Calculated properties

Experiment gives AlSb (F-43m) a highest zone-centre phonon of 319 cm⁻¹ (infrared reststrahlen reflectivity). With PET-OMat-S (machine-learned potential), we obtain for cubic AlSb in Pa3̄ (remark: without LO-TO splitting) a highest zone-center phonon frequency of 290 cm-1.